## intermetallic Co2Ga2Al [P-3m1, #164]
DFT (r2SCAN) results
volume: 13.4 Å³ per atom

## Sb4As2Te3 [Cm]
r2SCAN+rVV10 results
volume: 29.5 Å³ per atom

## lutetium molybdenum oxide (LuMoO3) [P-1, #2]
DFT (r2SCAN) results
volume: 11.9 Å³ per atom

## intermetallic Zr6MnBi2 [P-62m, #189]
DFT (r2SCAN) results
volume: 22.7 Å³ per atom

## Ti2VRu6SnGe2 [I4/mmm, #139]
DFT-PBEsol results
volume: 13.9 Å³ per atom

## Li11MgFe12Se12S12 [C2, #5]
r2SCAN+rVV10 results
volume: 21.1 Å³ per atom

## Ni15S32 [R-3]
DFT (r2SCAN) results
volume: 15.5 Å³ per atom

## barium zinc nitride (Ba3Zn3N4) [C2/m, #12]
DFT (r2SCAN) results
volume: 18.5 Å³ per atom

## Al4GeC2 [Cmcm, #63]
DFT (r2SCAN) results
volume: 16.4 Å³ per atom

## GaNbO2 [Pm]
DFT (r2SCAN) results
volume: 14.8 Å³ per atom

## FeSc2Te4 [Pm]
r2SCAN+rVV10 results
volume: 28.9 Å³ per atom

## intermetallic La2Co7 [R-3m, #166]
DFT (r2SCAN) results
volume: 15.4 Å³ per atom

## In3C [P-3m1]
DFT (r2SCAN) results
volume: 21.9 Å³ per atom

## VMnH4 [R-3m]
DFT (r2SCAN) results
volume: 6.8 Å³ per atom

## KNa2Sb [Pmmn]
HSEsol results
volume: 33.5 Å³ per atom

## lanthanum chromium arsenide (LaCr2As2) [I4/mmm, #139]
r2SCAN+rVV10 results
volume: 19.8 Å³ per atom

## magnesium beryllium molybdenum nitride (MgBeMo2N4) [P3m1, #156]
DFT (r2SCAN) results
volume: 9.7 Å³ per atom

## barium silver zinc oxide (BaAgZnO3) [P2_1/c, #14]
DFT (r2SCAN) results
volume: 16.2 Å³ per atom

## yttrium platinum oxide (Y2PtO5) [Pnma, #62]
DFT (r2SCAN) results
volume: 13.7 Å³ per atom

## molybdenum cobalt palladium phosphide (MoCoPd3P5) [P2_1, #4]
r2SCAN+rVV10 results
volume: 14.9 Å³ per atom

## titanium tantalum carbide (Ti2TaC) [P6_3/mmc, #194]
DFT (r2SCAN) results
volume: 14.4 Å³ per atom

## K4Fe12O19(OH)2 [C2/m, #12]
r2SCAN+U results
volume: 12.5 Å³ per atom

## MoNSeO7 [P2_1, #4]
r2SCAN+rVV10 results
volume: 13.6 Å³ per atom

## lithium chloride (LiCl) [I-43d, #220]
r2SCAN+rVV10 results
volume: 19.6 Å³ per atom
observed: LiCl (Fm-3m): volume 17.00 Å³/atom (diffraction)

## indium bismuthide (InBi) [Pnma, #62]
r2SCAN+rVV10 results
volume: 31.9 Å³ per atom
observed: InBi (P4/nmm): volume 29.88 Å³/atom (diffraction)

## MnFe4SiB2 [I4/mcm]
DFT (r2SCAN) results
volume: 9.9 Å³ per atom

## ScTi3O6 [P1]
r2SCAN+U results
volume: 11.0 Å³ per atom

## WCu3As4 [Cm]
r2SCAN+rVV10 results
volume: 16.3 Å³ per atom

## eskolaite (chromia)
DFT-PBEsol results
volume: 9.3 Å³ per atom
observed: volume 9.64 Å³/atom (diffraction)

## CaMg7Si4 [P-43m]
DFT (r2SCAN) results
volume: 22.4 Å³ per atom

## B2SeS2 [C2/c, #15]
r2SCAN+rVV10 results
volume: 16.5 Å³ per atom

## Ba2SnO3 [P63/mcm]
DFT (r2SCAN) results
volume: 20.3 Å³ per atom